According to DFT-PBE, monoclinic NaMgBO3 (C2/c, No. 15) (under uniaxial strain of -1% in the [100] direction) has a static dielectric constant of 8.6. At the DFT-PBE level, tetragonal BaPbTi2O6 (I4mm, No. 107) ((110) biaxial strain, ε∥ = +2%, ε⊥ = 0) shows a static dielectric constant of 47.2. According to DFT-PBE, alpha-CsCl (ε_biax = +1.5% in the (001) plane) has a static dielectric constant of 11.6. Experimentally, unstrained CsCl (Pm-3m) has a static permittivity of 7.2 (table mostly at 300 K). According to DFT-PBEsol, trigonal Zn2SeS (P3m1, No. 156) (under uniaxial strain of +1% in the [11-20] direction) has a static dielectric constant of 9.5. According to PBE+D3, cubic SrF2 has a static dielectric constant of 7.3. Experimentally, it has a static permittivity of 6.5 (fluorite, 298 K). According to DFT-PBEsol, Na4Br3Cl (Pm-3m) has a static dielectric constant of 7.1. At the DFT-PBE level, cubic ZnS shows a static dielectric constant of 9.4. When it is measured, the static permittivity is 8.9 (300 K, oscillator fit to infrared reflectivity). At the DFT-PBEsol level, Sc5AlN6 (P-6m2) shows a static dielectric constant of 26.2. At the DFT-PBEsol level, CaMgAsI (Pmm2) (+1% biaxial strain in the (001) plane) shows a static dielectric constant of 9.5. At the DFT-PBE level, zabuyelite (Li2CO3) (C2/c, No. 15) (ε_biax = -0.75% in the (100) plane) shows a static dielectric constant of 5.4. Experiment gives unstrained Li2CO3 (C2/c) a static permittivity of 4.9 (291 K, at 0.2 MHz). According to DFT-r2SCAN, AlN (P-6m2) (at 3 GPa) has a static dielectric constant of 28.2. When AlN (wurtzite, P63mc) at ambient pressure is measured, the static permittivity is 9.14 (quoted from earlier experiment). According to DFT-PBEsol, tetragonal BaSrF4 (P4/mmm, No. 123) has a static dielectric constant of 7.7.